Calculated properties

Q: What does DFT-r2SCAN give for Ti2CuAl8 [P4/mmm]?
A: The volume is 15.6 Å³/atom.

Task: estimate the DFT-r2SCAN result for YTeCl [P4/nmm].
Answer: lattice constant a 4.367 Å, lattice constant c 8.022 Å, density 5.469 g/cm³ and mean distance to the nearest neighbour 2.993 Å

Task: estimate the HISS result for FeGaGe [P4/nmm].
Answer: volume 13.8 Å³/atom

Q: What does DFT-HSE06 give for WTaC2 [Pmm2]?
A: The density of states within about 0.2 eV of the Fermi level is 0.500 states/eV per atom and the mean Fermi velocity is 4.295 10⁵ m/s.

Task: estimate the HSE06+D3(BJ) result for Zr3Te5Se [R3].
Answer: calculated band gap 0.00 eV

Q: What does optB88-vdW give for Te [P3121] (remark: doubtful: the gap is so narrow that the bands may be crossed or inverted)?
A: The calculated smallest direct gap is 0.135 eV.
Experimentally, it has a band gap of 0.32 eV (298 K).

Q: What does DFT-HSE06 give for AlB2N3 [P63mc] (at 12 GPa)?
A: The calculated band gap is 5.23 eV.

Task: estimate the MS-B86bl result for Ag4SrSb2 [R-3m].
Answer: volume 23.5 Å³/atom
When it is measured, the volume is 23.19 Å³/atom (295 K, diffraction).

Q: What does PET-OMAD-S (machine-learned potential) give for WNbGeSi3 [Cm]?
A: The lowest optical phonon at the zone centre (negative if imaginary) is 152.1 cm⁻¹.

Q: What does r²SCAN+D3(BJ) give for magnesium selenate (MgSeO4) [Pmn2_1]?
A: The hole mass (harmonic mean over directions) is 2.285 m_e and the energy relative to the Cmcm structure is 35.45 meV/atom.

Q: What does DFT-HSE06 give for MoWSe2Te2 [P3m1] (remark: doubtful: it includes the strain energy of another functional's geometry)?
A: The formation energy is -0.43 eV/atom.

Task: estimate the DFT-r2SCAN result for Sr2RuGa [R3m] (+0.75% biaxial strain in the (0001) plane) (remark: without LO-TO splitting).
Answer: highest zone-center phonon frequency 236 cm-1

Task: estimate the DFT-r2SCAN result for ruthenium monosilicide (RuSi) [Pnma].
Answer: formation energy -0.58 eV/atom
As measured, RuSi (phase not stated) has a formation enthalpy of -67 kJ/mol (298 K).

Task: estimate the DFT-r2SCAN result for Sc3AlC [Cmmm].
Answer: formation energy -0.65 eV/atom

Q: What does DFT-PBEsol give for Tl2Au2Se3S [Amm2]?
A: The density of states within about 0.2 eV of the Fermi level is 0.116 states/eV per atom.

Task: estimate the DFT (LDA) result for mercury(II) selenide (HgSe) [P4_2/mnm].
Answer: formation energy -0.15 eV/atom
In experiments on HgSe (sphalerite, F-43m), the formation enthalpy is -58.6 kJ/mol, or -0.304 eV/atom.

Q: What does DFT-r2SCAN give for Ca2Au4ZnGaIn2 [C222]?
A: The volume is 21.9 Å³/atom.

Q: What does CAM-B3LYP give for CsRb2BiF6 [R3]?
A: The calculated band gap is 9.19 eV.

Task: estimate the PBEsol+DMFT result for WRu2Ni [P4/mmm] (-1% uniaxial strain along [001]).
Answer: largest lasting moment of a d shell in the paramagnet 0.104 μB, largest instantaneous moment of a d shell 1.526 μB and mass enhancement of the quasiparticles 1.213

Task: estimate the rVV10 result for Ti3S2Se4 [P3m1].
Answer: elastic constant C33 44.01 GPa, elastic constant C44 12.25 GPa and Poisson's ratio (Hill average) 0.247

Task: estimate the r²SCAN+SOC result for LiZn2GaAl [I-4m2].
Answer: density of states within about 0.2 eV of the Fermi level 0.363 states/eV per atom

Task: estimate the DFT-PBEsol result for B5N4P [I-4].
Answer: transverse speed of sound in a polycrystal 9.313 km/s and elastic Debye temperature 1596 K

Q: What does DFT-r2SCAN give for Ga4BAs5 [I-4m2]?
A: The volume is 20.8 Å³/atom.

Q: What does DFT-PBEsol give for ZnGa4P4S [R3m]?
A: The volume is 20.0 Å³/atom.

Task: estimate the DFT-r2SCAN result for NiPd3In2 [P-3m1] (on the lattice of NiCu3In2).
Answer: lowest optical phonon at the zone centre (negative if imaginary) 94.03 cm⁻¹

Q: What does DFT-HSE06 give for dicopper antimonide (Cu2Sb) [P6_3/mmc]?
A: The density of states within about 0.2 eV of the Fermi level is 0.288 states/eV per atom.

Task: estimate the DFT-PBEsol result for rocksalt stannous selenide (+1.2% uniaxial strain along [110]).
Answer: volume 26.4 Å³/atom
As measured, unstrained SnSe (Fm-3m) has a volume of 27.27 Å³/atom (diffraction).

Task: estimate the DFT-PBEsol result for HfTi2Zn3 [P-3m1].
Answer: lowest optical phonon at the zone centre (negative if imaginary) 100.1 cm⁻¹

Task: estimate the DFT-PBEsol result for BaCaZn2Sn2 [P-3m1].
Answer: bulk modulus 43 GPa

Task: estimate the MACE-MPA-0 (machine-learned potential) result for MgCd6O7 [Imm2].
Answer: formation energy -1.36 eV/atom

Task: estimate the DFT (LDA) result for Cs2MgH4 [I4/mmm] (+1.6% uniaxial strain along [100]).
Answer: volume 17.8 Å³/atom
In experiments on unstrained Cs2MgH4 (Pnma), the volume is 23.59 Å³/atom (diffraction).

Task: estimate the DFT-r2SCAN result for SrCu [R-3m] (-3% uniaxial strain along [0001]) (remark: without LO-TO splitting).
Answer: highest zone-center phonon frequency 170 cm-1